DFT results

## AuBi in P4/mmm
SevenNet-l3i5 (machine-learned potential) results
atomic volume: 24.5 Å3/atom

## ZrWN2 in R-3m
DFT (r2SCAN) results
average DOS within approximately ±0.2 eV of the Fermi level: 0.443 states/eV per atom

## Hf2NiCu in Amm2
LDA (VWN) results
average DOS within approximately ±0.2 eV of the Fermi level: 0.989 states/eV per atom
mean Fermi speed: 2.195 10⁵ m/s

## ZrSi2N4 in Pm, -3.6% uniaxial strain along [010], other dimensions held
PET-OMat-S (machine-learned potential) results
total energy per atom referenced to zero strain: 19.04 meV per atom
σ (uniaxial, tension positive): -13.99 GPa

## LaBiS3 in P3m1, on the lattice of LaYS3
PET-OMat-S (machine-learned potential) results
wavenumber of the lowest-lying optical phonon at the Brillouin zone centre (negative if imaginary): 56.58 cm^-1

## cotunnite-type SrH2 in Pnma, -3.6% biaxial strain in the (001) plane
DFT-PBE results
remark: without LO-TO splitting
maximum zone-center phonon frequency (no LO-TO splitting): 1072 cm^-1

## HfZrO3Te in Pmm2
PBE0@PBE results
calculated minimum direct band gap: 2.384 eV

## Chevrel phase Mo6CaS8
PET-OMat-S (machine-learned potential) results
atomic volume: 18.7 Å3/atom

## perovskite MgGeO3, +1% biaxial strain in the (001) plane, other dimensions held
DFT (LDA) results
remark: doubtful
hole effective mass (harmonic mean over directions): 1.625 m_0

## LiPt in P-6m2
DFT-PBEsol results
lattice parameter along the a axis: 2.714 Å
ρ_calc: 12.47 g/cm^3
mean NN distance: 2.626 Å
experiment: a = 2.728, c = 4.226 Å (diffraction)

## LaYSc2O6 in I-42m, +0.5% biaxial strain in the (110) plane
MACE-MPA-0 (machine-learned potential) results
atomic volume: 13.1 Å3/atom

## BaSrHfTiO6 in F-43m, +2.4% biaxial strain in the (110) plane
DFT-PBE results
atomic volume: 14.0 Å3/atom

## AuTe2I in Pmma, -3% biaxial strain in the (010) plane
DFT (r2SCAN) results
maximum distance from Au to its first-shell neighbors: 2.715 Å
perpendicular strain ε_⊥ along the (010) normal: 1.714 %

## ScAl3O6 in P-3m1, -1% biaxial strain in the (0001) plane
DFT-PBEsol results
remark: without LO-TO splitting
maximum zone-center phonon frequency (no LO-TO splitting): 761 cm^-1

## ZrSiC2 in P3m1
HSE06@PBE results
remark: doubtful: the step to a band edge, which was taken from another method's bands, may not hold here
calculated VBM–CBM gap: 0.76 eV

## ordered In0.75Al0.25N in Pm, -1.5% biaxial strain in the (100) plane
DFT-PBEsol results
electron band mass: 0.07 m_0

## PbHfO3 in P4mm
DFT-PBEsol results
wavenumber of the lowest-lying optical phonon at the Brillouin zone centre (negative if imaginary): -53.45 cm^-1

## In2GaAlP4 in P3m1, P3m1 order with 10% unlike pairs
PET-OMAD-S (machine-learned potential) results
relative energy vs. the P3m1 ordering with 20% heteroatomic pairs: -0.327 meV per atom

## ordered PtGe0.5Si0.5 in Pmn21
MACE-MPA-0 (machine-learned potential) results
remark: without LO-TO splitting
maximum zone-center phonon frequency (no LO-TO splitting): 355 cm^-1

## tetragonal NaNbO3 in P4/mbm, +0.5% biaxial strain in the (100) plane
PET-OMAD-S+D3(BJ) (machine-learned potential) results
total energy per atom referenced to zero strain: 0.665 meV per atom
average in-plane normal stress (+ tensile, − compressive): 1.779 GPa

## rocksalt HoP
DFT-PBEsol results
remark: not the ground state
atomic volume: 21.3 Å3/atom
experiment: volume 22.26 Å³/atom (diffraction)

## epsilon-Fe, +0.75% biaxial strain in the (10-10) plane
EAM (force field) results
remark: without LO-TO splitting
maximum zone-center phonon frequency (no LO-TO splitting): 254 cm^-1

## ZrFeH2 in Cmmm
DFT-PBE results
total magnetic moment per atom: 0.13 μ_B/atom

## IrCu3 in Cmmm
PW91 results
average DOS within approximately ±0.2 eV of the Fermi level: 0.679 states/eV per atom
mean Fermi speed: 3.894 10⁵ m/s

## Pb2AlNbO6 in Pmm2
MACE-MPA-0 (machine-learned potential) results
enthalpy of formation: -2.24 eV per atom

## ordered Cd0.25Zn0.75O in Cm
DFT-PBE results
hole effective mass (harmonic mean over directions): 0.261 m_0

## MoFeAl6 in C2/m, +1.2% biaxial strain in the (100) plane
DFT-PBEsol results
average DOS within approximately ±0.2 eV of the Fermi level: 0.537 states/eV per atom
total energy per atom referenced to zero strain: 3.485 meV per atom
average in-plane normal stress (+ tensile, − compressive): 3.308 GPa

## HfZr2N3 in P-3m1
DFT-PBE results
atomic volume: 12.0 Å3/atom

## LaCuTi2O6 in P4/mmm
DFT-PBE results
remark: doubtful
hole effective mass (harmonic mean over directions): 3.876 m_0

## LaYO3 in P3m1, +3% biaxial strain in the (0001) plane, other dimensions held
TPSS results
calculated VBM–CBM gap: 4.08 eV

## Sc2TaNbO8 in P2, +6.75% shear strain between [010] and [100]
GW (G0W0@PBE) results
calculated VBM–CBM gap: 5.46 eV

## ScZnTlC2 in P-4m2, at 20 GPa
DFT (LDA) results
atomic volume: 13.5 Å3/atom